Calculated properties

## cubic ReO3 (Pm-3m), at 10 GPa
GGA-PBEsol results
lattice constant a: 3.722 Å
density: 7.541 g/cm³
mean distance to the nearest neighbour: 1.861 Å
shortest distance from Re to its first shell of neighbours: 1.861 Å
longest distance from Re to its first shell of neighbours: 1.861 Å
change in volume: -3.507 %
measured: ReO3 (D0_9, Pm-3m) at ambient pressure: a = 3.748 Å; ReO3 (cubic, Pm-3m) at ambient pressure: density 7.424 g/cm³ (293 K, X-ray density)

## C14 Laves phase Mg2Ba
GGA-PBEsol results
lattice constant a: 6.553 Å
lattice constant c: 10.44 Å
density: 3.180 g/cm³
mean distance to the nearest neighbour: 3.376 Å
measured: a = 6.64, c = 10.66 Å (C14)

## tetragonal PdO, under 5 GPa pressure
GGA-PBEsol results
lattice constant a: 2.995 Å
lattice constant c: 5.334 Å
density: 8.497 g/cm³
mean distance to the nearest neighbour: 2.005 Å
shortest distance from O to its first shell of neighbours: 2.005 Å
longest distance from O to its first shell of neighbours: 2.005 Å
measured: PdO (B17 type, P42/mmc) at ambient pressure: a = 3.04 Å; PdO (P42/mmc) at ambient pressure: density 8.31 g/cm³

## GeSiC2 (P-6m2), [1-100] axis strained uniaxially by -2%
PBE+D3(BJ) results
lattice constant a: 3.120 Å
lattice constant c: 6.661 Å
density: 3.639 g/cm³
mean distance to the nearest neighbour: 1.807 Å
shortest distance from Ge to its first shell of neighbours: 1.808 Å
longest distance from Ge to its first shell of neighbours: 1.817 Å

## NiTiGe half-Heusler, under 6 GPa pressure
GGA-PBEsol results
lattice constant a: 5.527 Å
density: 7.048 g/cm³
mean distance to the nearest neighbour: 2.393 Å
shortest distance from Ge to its first shell of neighbours: 2.393 Å
longest distance from Ge to its first shell of neighbours: 2.393 Å
change in volume: -3.406 %
measured: NiTiGe (NiTiSi type, Pnma) at ambient pressure: density 7.11 g/cm³ (293 K, X-ray density, X-ray diffraction)

## TiMoC (I41md)
GGA-PBEsol results
lattice constant a: 4.218 Å
lattice constant c: 8.510 Å
density: 6.836 g/cm³
mean distance to the nearest neighbour: 2.033 Å

## rocksaline MoMgN2, under 12 GPa pressure
GGA-PBEsol results
lattice constant a: 2.862 Å
lattice constant c: 10.34 Å
density: 6.715 g/cm³
mean distance to the nearest neighbour: 2.092 Å
shortest distance from Mg to its first shell of neighbours: 2.108 Å
longest distance from Mg to its first shell of neighbours: 2.108 Å
measured: MoMgN2 (P63/mmc) at ambient pressure: a = 2.911, c = 10.55 Å (298 K, diffraction)

## B1 NaF, [111] axis strained uniaxially by +2%
GGA-PBEsol results
lattice constant a: 4.661 Å
density: 2.755 g/cm³
mean distance to the nearest neighbour: 2.331 Å
shortest distance from Na to its first shell of neighbours: 2.331 Å
longest distance from Na to its first shell of neighbours: 2.331 Å
mean transverse strain: -0.513 %
measured: unstrained NaF (Fm-3m): density 2.76 g/cm³; unstrained NaF (villiaumite, Fm-3m): a = 4.628 Å (annealed)

## body-centered cubic Rb, under 4.5 GPa pressure
GGA-PBEsol results
lattice constant a: 4.616 Å
density: 2.886 g/cm³
mean distance to the nearest neighbour: 3.998 Å
shortest distance from Rb to its first shell of neighbours: 3.998 Å
longest distance from Rb to its first shell of neighbours: 3.998 Å
change in volume: -42.93 %
measured: Rb (Im-3m) at ambient pressure: density 1.532 g/cm³ (at STP); Rb (bcc, Im-3m) at ambient pressure: a = 5.58 Å

## AlB2-type MoB2, under 5 GPa pressure
GGA-PBEsol results
lattice constant a: 3.007 Å
lattice constant c: 3.259 Å
density: 7.647 g/cm³
mean distance to the nearest neighbour: 1.951 Å
shortest distance from Mo to its first shell of neighbours: 2.381 Å
longest distance from Mo to its first shell of neighbours: 2.381 Å
measured: MoB2 (AlB2 type, P6/mmm) at ambient pressure: density 7.78 g/cm³ (X-ray density); MoB2 (C32, P6/mmm) at ambient pressure: a = 3.04, c = 3.07 Å

## cubic BAs
GGA-PBEsol results
lattice constant a: 4.774 Å
density: 5.232 g/cm³
mean distance to the nearest neighbour: 2.067 Å
shortest distance from B to its first shell of neighbours: 2.067 Å
longest distance from B to its first shell of neighbours: 2.067 Å
measured: a = 4.777 Å (zinc blende, single crystal, 300 K, single-crystal XRD), density 5.22 g/cm³ (zincblende, 300 K)

## MgGeN2 (R3m), +1.5% equibiaxial strain in (0001)
GGA-PBEsol results
lattice constant a: 3.248 Å
lattice constant c: 16.11 Å
density: 4.231 g/cm³
mean distance to the nearest neighbour: 1.888 Å
strain normal to the (0001) plane: -0.587 %
measured: unstrained MgGeN2 (Pna21): density 4.41 g/cm³ (X-ray density, X-ray powder diffraction)

## Ca3BN3 (P4/mmm)
GGA-PBEsol results
lattice constant a: 3.519 Å
lattice constant c: 8.060 Å
density: 2.879 g/cm³
mean distance to the nearest neighbour: 1.893 Å
shortest distance from N to its first shell of neighbours: 1.353 Å
longest distance from N to its first shell of neighbours: 2.488 Å
measured: a = 3.549, c = 8.214 Å (diffraction)

## ZnCdSe2 (P-4m2), [001] axis strained uniaxially by -3%
GGA-PBEsol results
lattice constant a: 4.170 Å
lattice constant c: 5.738 Å
density: 5.586 g/cm³
mean distance to the nearest neighbour: 2.494 Å
shortest distance from Zn to its first shell of neighbours: 2.455 Å
longest distance from Zn to its first shell of neighbours: 2.455 Å

## Al2InScN4 (R3m)
GGA-PBEsol results
lattice constant a: 3.056 Å
lattice constant c: 29.96 Å
density: 5.547 g/cm³
mean distance to the nearest neighbour: 2.132 Å

## D022 Al3Nb (I4/mmm), [110] axis strained uniaxially by +1%
GGA-PBEsol results
lattice constant a: 3.841 Å
lattice constant c: 8.555 Å
density: 4.575 g/cm³
mean distance to the nearest neighbour: 2.701 Å
shortest distance from Al to its first shell of neighbours: 2.701 Å
longest distance from Al to its first shell of neighbours: 2.874 Å
measured: unstrained Al3Nb (I4/mmm): a = 3.841, c = 8.641 Å; unstrained Al3Nb (tetragonal, I4/mmm): density 4.46 g/cm³ (theoretical density)

## 3R-GaCuO2, under 15 GPa pressure
GGA-PBEsol results
lattice constant a: 2.871 Å
lattice constant c: 16.97 Å
density: 6.795 g/cm³
mean distance to the nearest neighbour: 1.844 Å
shortest distance from O to its first shell of neighbours: 1.810 Å
longest distance from O to its first shell of neighbours: 1.946 Å
measured: GaCuO2 (R-3m) at ambient pressure: density 6.034 g/cm³ (X-ray); GaCuO2 (R-3m) at ambient pressure: a = 3.028, c = 17.112 Å (diffraction)

## ZnNaSb (P4/nmm)
GGA-PBEsol results
lattice constant a: 4.397 Å
lattice constant c: 7.398 Å
density: 4.879 g/cm³
mean distance to the nearest neighbour: 2.903 Å
measured: a = 4.42, c = 7.478 Å (tetragonal PbClF (Cu2Sb) type, single crystal, 173 K, single-crystal X-ray diffraction)

## Al2PAs (P3m1), -1.2% equibiaxial strain in (11-20)
GGA-PBEsol results
lattice constant a: 3.907 Å
lattice constant c: 6.386 Å
density: 3.113 g/cm³
mean distance to the nearest neighbour: 2.378 Å
shortest distance from P to its first shell of neighbours: 2.361 Å
longest distance from P to its first shell of neighbours: 2.386 Å

## AlB2-type MgB2 (P6/mmm)
GGA-PBEsol results
lattice constant a: 3.061 Å
lattice constant c: 3.505 Å
density: 2.681 g/cm³
mean distance to the nearest neighbour: 2.008 Å
shortest distance from B to its first shell of neighbours: 1.768 Å
longest distance from B to its first shell of neighbours: 1.768 Å
measured: a = 3.086, c = 3.528 Å (powder XRD), density 2.57 g/cm³

## Zn5La (P6/mmm)
GGA-PBEsol results
lattice constant a: 5.358 Å
lattice constant c: 4.199 Å
density: 7.411 g/cm³
mean distance to the nearest neighbour: 2.688 Å
measured: a = 5.44, c = 4.24 Å (D2d)

## In (Fm-3m)
GGA-PBEsol results
lattice constant a: 4.680 Å
density: 7.439 g/cm³
mean distance to the nearest neighbour: 3.309 Å
mean distance from In to its 12 nearest neighbours: 3.309 Å
measured: In (face-centred tetragonal, I4/mmm): density 7.3 g/cm³ (293.2 K)

## MoWTaP3 (P3m1)
GGA-PBEsol results
lattice constant a: 3.230 Å
lattice constant c: 9.689 Å
density: 10.50 g/cm³
mean distance to the nearest neighbour: 2.456 Å

## La2O2Te (I4/mmm)
GGA-PBEsol results
lattice constant a: 4.082 Å
lattice constant c: 12.95 Å
density: 6.731 g/cm³
mean distance to the nearest neighbour: 2.598 Å
shortest distance from La to its first shell of neighbours: 2.363 Å
longest distance from La to its first shell of neighbours: 2.363 Å
measured: a = 4.113, c = 13.08 Å (diffraction)

## rock-salt ScS (Fm-3m), at 5 GPa
GGA-PBEsol results
lattice constant a: 5.074 Å
density: 3.915 g/cm³
mean distance to the nearest neighbour: 2.537 Å
shortest distance from S to its first shell of neighbours: 2.537 Å
longest distance from S to its first shell of neighbours: 2.537 Å
change in volume: -4.053 %
measured: ScS (Fm-3m) at ambient pressure: a = 5.192 Å (Guinier powder X-ray diffraction); ScS (NaCl type, Fm-3m) at ambient pressure: density 3.66 g/cm³ (298 K)

## SnPd2Li (Fm-3m)
GGA-PBEsol results
lattice constant a: 6.252 Å
density: 9.201 g/cm³
mean distance to the nearest neighbour: 2.707 Å
measured: a = 6.264 Å (diffraction)

## zinc-blende AlAs (F-43m)
GGA-PBEsol results
lattice constant a: 5.682 Å
density: 3.690 g/cm³
mean distance to the nearest neighbour: 2.460 Å
mean distance from As to its 4 nearest neighbours: 2.460 Å
measured: a = 5.661 Å (zincblende, 298 K), density 3.76 g/cm³ (cubic, 300 K)

## AuCu3-type YSn3 (Pm-3m)
GGA-PBEsol results
lattice constant a: 4.645 Å
density: 7.372 g/cm³
mean distance to the nearest neighbour: 3.285 Å
mean distance from Y to its 12 nearest neighbours: 3.285 Å
measured: a = 4.667 Å (experimental value quoted from Kawashima et al.)

## rock-salt MgS (Fm-3m)
GGA-PBEsol results
lattice constant a: 5.181 Å
density: 2.692 g/cm³
mean distance to the nearest neighbour: 2.590 Å
shortest distance from Mg to its first shell of neighbours: 2.590 Å
longest distance from Mg to its first shell of neighbours: 2.590 Å
measured: a = 5.19 Å (cF8), density 2.68 g/cm³ (cubic, 298 K)

## rock-salt ScN (Fm-3m)
GGA-PBEsol results
lattice constant a: 4.466 Å
density: 4.397 g/cm³
mean distance to the nearest neighbour: 2.233 Å
measured: a = 4.44 Å (diffraction), density 4.21 g/cm³ (cubic, theoretical (fully dense) density)

## CdAs2O6 (P-31m), +0.75% uniaxial strain along [0001]
GGA-PBEsol results
lattice constant a: 4.874 Å
lattice constant c: 4.925 Å
density: 5.870 g/cm³
mean distance to the nearest neighbour: 1.903 Å
shortest distance from As to its first shell of neighbours: 1.851 Å
longest distance from As to its first shell of neighbours: 1.851 Å
measured: unstrained CdAs2O6 (PbSb2O6 type, P-31m): a = 4.83, c = 4.87 Å

## AlB2-type TaB2 (P6/mmm), under 8 GPa pressure
GGA-PBEsol results
lattice constant a: 3.063 Å
lattice constant c: 3.255 Å
density: 12.72 g/cm³
mean distance to the nearest neighbour: 1.980 Å
shortest distance from Ta to its first shell of neighbours: 2.403 Å
longest distance from Ta to its first shell of neighbours: 2.403 Å
measured: TaB2 (P6/mmm) at ambient pressure: density 12.58 g/cm³; TaB2 (hexagonal, P6/mmm) at ambient pressure: a = 3.088, c = 3.226 Å